According to r2SCAN+rVV10, orthorhombic TeO2 (Pbcn, no. 60) has a ΔE_f of -1.11 eV per atom. As measured, TeO2 (P41212) has a formation enthalpy of -77.69 kcal/mol (298 K). At the PBE0 level, orthorhombic Ba2Sc2O5 (Ima2, no. 46) shows a ΔE_f of -3.27 eV per atom. At the DFT (r2SCAN) level, orthorhombic LaGaO3 shows a total magnetic moment per atom of 0.00 μ_B/atom. At the DFT (r2SCAN) level, Fr2Si4O9 (P63/m) shows a ΔE_f of -2.78 eV per atom. At the DFT (r2SCAN) level, orthorhombic NiRhGe2 (Pmn21, no. 31) shows a ΔE_f of -0.42 eV per atom. At the DFT (r2SCAN) level, Cs2Mg2RhSb3O12 (P-4) shows an incompressibility of 73 GPa. According to DFT (r2SCAN), tetragonal BaLa2Mn2O7 (I4/mmm, no. 139) (remark: the magnetic order is undecided) has a maximum atomic magnetic moment μ_max of 3.38 Bohr magnetons, a volume magnetization μ_0M of 0.58 T, a magnitude of the spin polarisation P at the Fermi energy of 100 % and a min(E_non-FM) − E_FM of 0.0 meV per magnetic atom. According to DFT (r2SCAN), monoclinic NiZr2N3 (P21/m, no. 11) (remark: the magnetic order is undecided) has a maximum atomic magnetic moment μ_max of 0.93 Bohr magnetons, a volume magnetization μ_0M of 0.15 T and a min(E_non-FM) − E_FM of 1 meV per magnetic atom. At the DFT (r2SCAN) level, the (110) facet of orthorhombic Y3GaO6 (Cmc21, no. 36) (remark: on (110), next to O and Y) shows a r²SCAN barrier height E_b for dissociative chemisorption of gaseous H2 of 0.39 eV, a H2 dissociation barrier relative to the adsorbed molecule at the r2SCAN level of 0.53 eV, a transition-state (TS) energy for H2 splitting at the r2SCAN level of 0.39 eV and a DFT-r2SCAN energy of side-by-side H2 dissociation products of -0.05 eV. According to DFT (r2SCAN), the (11-26) facet of rhombohedral BaSnN2 (R-3m, no. 166) (remark: may be polar) has a surface formation energy of 0.39 J/m2. At the the study of adsorption in HSE06+D4 (starting from r2SCAN's structures) level, the (01-12) facet of trigonal ScNi3Al2 (P-3m1, no. 164) shows an adsorption energy ΔE_H calculated with HSE06+D4 of -1.09 eV, an adsorption energy ΔE_N calculated with HSE06+D4 of -2.02 eV and a hydrogen adsorption energy minus nitrogen adsorption energy using HSE06 with the D4 dispersion correction of 0.93 eV. At the DFT (r2SCAN) level, CoWN2 (P63/mmc) shows a shear modulus μ of 149 GPa and an elastic modulus (E) of 382 GPa. At the hybrid DFT (HSE06) level, galena (PbS) shows a calculated E_gap of 0.86 eV. In the lab, it shows a band gap of 0.41 eV (powder, diffuse reflectance). According to r2SCAN+rVV10, hexagonal PdTe has a ΔE_f of -0.35 eV per atom. In experiments on it, the formation enthalpy is -9 kcal/mol, or -0.195 eV/atom (298 K). According to DFT (r2SCAN), the (103) surface of WGe2 (I4/mmm) has a work function φ of 4.45 eV. According to HSEsol, MgSiSb2 (I-42d) has a ΔE_f of -0.10 eV per atom.